1. Be3CdS3Se [Pmm2], uniaxial strain ε = +3% along [100]: DD-RSH-CAM calculated minimum direct band gap 4.082 eV
2. NaLa2TaO6 [P21/c], +1.5% shear strain between [010] and [100]: DD-RSH-CAM calculated minimum direct band gap 7.284 eV
3. orthorhombic GeSe, -1% biaxial strain parallel to (001): DFT (r2SCAN) calculated minimum direct band gap 1.038 eV; vs measured: unstrained GeSe (orthorhombic layered, Pnma): smallest direct gap 1.21 eV (300 K, photoreflectance)
4. RbCdIrH6 [F-43m]: DSH calculated minimum direct band gap 4.792 eV